Computed values

Formula, Symmetry, System, Method, Remark, Result, lab value
defect chalcopyrite mercury selenogallate, -, -, PW91, -, calculated band gap 0.99 eV, band gap 1.95 eV
Mo4S3Se4Te, Cm, -1.6% uniaxial strain along [010], r2SCAN+D3(BJ), -, largest Se–ligand distance in the first coordination shell 2.536 Å; mean transverse strain ε_trans 0.322 %, -
Ga4Se3S, P3m1, -, PET-OMat-S+D3(BJ) (machine-learned potential), -, formation energy -0.59 eV/atom, -
Cd₂SeTe, P3m1, -, PBE0, -, calculated Eg^dir 1.567 eV, -
NaSbSeTe, -, "2D form, uniaxial strain of -2.4% parallel to the shortest primitive vector", RPBE, -, electron affinity χ 4.13 eV, -
cubic strontium titanium trioxide, -, (001)-plane biaxial strain: -1%, PBEsol+SOC, -, calculated Eg^dir 2.191 eV, "unstrained SrTiO3 (cubic perovskite, Pm-3m): smallest direct gap 3.77 eV (single crystal, 300 K, spectroscopic ellipsometry)"
IrTe₂ (iridium ditelluride), C2/m, (001)-plane biaxial strain: +2%, PW91, -, density of states N(E) averaged over approximately EF ± 0.2 eV 0.238 states/eV per atom; elastic strain energy 10.60 meV per atom; half-trace of the in-plane stress tensor (compression negative) 3.297 GPa, -
rock-salt VN, Fm-3m, -, GFN1-xTB (tight binding), -, volume 8.3 Å3/atom, "volume 8.82 Å³/atom (293 K, diffraction)"
Sn₃HfO₈, C222, -, DFT (PBEsol), without LO-TO splitting, top zone-centre optical mode 756 cm^-1, -
YSc2InN4, I-4m2, +1.5% biaxial strain in the (001) plane, DFT (r2SCAN), doubtful, static k value 117.8, -
ReMoS₃Se, P3m1, -, DFT (LDA), -, formation energy -0.79 eV/atom, -
In₂Ge₂O₇ (indium digermanate), Fd3̄m, at p = 3 GPa, PBE0@PBE, -, calculated Eg^dir 3.925 eV, In2Ge2O7 (C2/m) at ambient pressure: band gap 4.43 eV